[DFT-PBE] MnP-type PtSi: volume = 15.4 Å³/atom; vs experiment: volume 14.79 Å³/atom (diffraction)
[DFT (r2SCAN)] ordered In0.75Ga0.25Te in No. 97: volume = 32.2 Å³/atom
[PET-MAD-S 1.6 (machine-learned potential)] AlIn2PSb2 in No. 12: volume = 25.9 Å³/atom
[PET-OMat-S (machine-learned potential)] α-quartz SiO2 in P3221, -1% biaxial strain in the (0001) plane: volume = 13.1 Å³/atom; vs experiment: unstrained SiO2 (P3121): volume 12.62 Å³/atom (diffraction)
[r2SCAN+rVV10] In in No. 141: volume = 26.8 Å³/atom; vs experiment: In (I4/mmm): volume 26.02 Å³/atom (diffraction)
[BLYP] Sc3BSn in Pm-3m: volume = 20.9 Å³/atom; vs experiment: volume 19.10 Å³/atom (diffraction)
[DFT-PBEsol] CaPbPd2Zr in No. 65: volume = 20.6 Å³/atom
[optB88-vdW] Heusler Ag2LiSn: volume = 18.6 Å³/atom; vs experiment: volume 17.90 Å³/atom (293 K, diffraction)